Simulation summary

GaBP2 (No. 115), +1.6% [100] uniaxial strain
functional: evGW@r2SCAN
theoretical smallest direct gap: 1.579 eV

3R-silver indium oxide, (11-20) in-plane biaxial strain of -1.6%
functional: M08-SO
theoretical smallest direct gap: 5.585 eV
observed: unstrained AgInO2 (3-layer polytype, R-3m): smallest direct gap = 3.0 eV (powder, diffuse reflectance)

YTaO4 (yttrium orthotantalate) (No. 119)
functional: DD-r2SCANH
theoretical smallest direct gap: 5.593 eV
observed: YTaO4 (C2/c): band gap = 5.0 eV (transmittance)

thortveitite (scandium pyrosilicate) (No. 12), uniaxially strained by +1% along [001], zero transverse strain
functional: B1WC
theoretical smallest direct gap: 6.254 eV

ordered In0.25Al0.75As0.25Sb0.75 (No. 8), (001) in-plane biaxial strain of +2%
functional: DFT (PBEsol)
theoretical smallest direct gap: 0.217 eV

Ga3BNP3 (Amm2)
functional: DFT (r2SCAN)
remark: doubtful: the gap is so narrow that the bands may be crossed or inverted
theoretical smallest direct gap: 0.039 eV

indium aluminum arsenide (InAl5As6) (No. 146)
functional: PBEsol+D3
theoretical smallest direct gap: 1.577 eV

ordered In0.4Al0.6As0.8Sb0.2 (No. 160), at the lattice parameters of In2Al3P4Sb
functional: hybrid DFT (HSE06)
theoretical smallest direct gap: 1.512 eV

Hf2SnS3Se3 (No. 146)
functional: DD-PBE0+SOC
theoretical smallest direct gap: 1.351 eV

SiSn (Imm2), -4.5% uniaxial strain along [001]
functional: hybrid DFT (HSE06)
theoretical smallest direct gap: 0.197 eV

ordered GaAs0.6Sb0.4 (No. 44)
functional: hybrid DFT (HSE06)
theoretical smallest direct gap: 0.705 eV
observed: GaAs0.6Sb0.4 (alloy, F-43m): band gap = 0.95 eV (298 K, E0 transition; flash-evaporated films and bulk samples, optical measurement)

ordered Cd0.5Zn0.5S (No. 160), uniaxially strained by -2.4% along [0001], zero transverse strain
functional: MVS
theoretical smallest direct gap: 2.518 eV

aluminum cadmium indium oxide (AlCdInO4) (No. 160)
functional: SCAN0
theoretical smallest direct gap: 3.621 eV

CdZn3S4 (R3m), at 3 GPa
functional: hybrid DFT (HSE06)
theoretical smallest direct gap: 2.805 eV
observed: Cd0.25Zn0.75S (alloy, P63mc): band gap = 3.2 eV (film, optical absorption)

BeMgCd2Te4 (P-42m)
functional: hybrid DFT (HSE06)
theoretical smallest direct gap: 2.337 eV

Cu2HgSiSTe2Se (No. 8), +2.4% [001]/[010] shear strain
functional: WC
remark: doubtful: the gap is so narrow that the bands may be crossed or inverted
theoretical smallest direct gap: 0.106 eV